With PBEsol, we obtain for PbSi7C8 [P3m1] (+1.5% uniaxial strain along [0001]) a calculated VBM–CBM gap of 0.00 eV.
With SCAN, we obtain for β-Zn2V2O7 a calculated VBM–CBM gap of 2.55 eV.
Calculations on ScTaSb2Cl2 [P2/m] (at 4 GPa) with r²SCAN+SOC yield a calculated VBM–CBM gap of 0.00 eV.
Calculations on geikielite (MgTiO3) with WC yield a calculated VBM–CBM gap of 3.62 eV. Measurements on MgTiO3 (R-3) find a band gap of 3.7 eV (geikielite).
Calculations on cubic antiperovskite Ni3GaN (in the Mn3GaN lattice) with PBEsol yield a calculated VBM–CBM gap of 0.00 eV.
With GW (G0W0 from PBE), we obtain for tetragonal PbTiO3 [P4mm] a calculated VBM–CBM gap of 3.55 eV.
With r²SCAN, we obtain for orthorhombic HfTi2ZrSi4 [Pmmm] a calculated VBM–CBM gap of 0.00 eV.
With PBE+D3(BJ), we obtain for tetragonal Cd2PbSe3 [I-4m2] a calculated VBM–CBM gap of 0.95 eV.
With LDA, we obtain for SnGeSi2O8 [Cmm2] (-2% uniaxial strain along [100]) a calculated VBM–CBM gap of 2.01 eV.
Calculations on CaMgGeSe3 [P-6] with HSEsol yield a calculated VBM–CBM gap of 0.00 eV.
Calculations on beta-Zr2N2S (under 4.5 GPa pressure) with LDA yield a calculated VBM–CBM gap of 0.54 eV. In experiments on Zr2N2S (P63/mmc), the optical gap is 2.9 eV (film, nanostructure, 99 nm, ellipsometry).
Calculations on alpha-GaN (biaxially strained by +3.6% in the (0001) plane) with HSE06@PBE yield a calculated VBM–CBM gap of 2.38 eV. In the lab, unstrained GaN (wurtzite, P63mc) shows a band gap of 3.51 eV (2 K).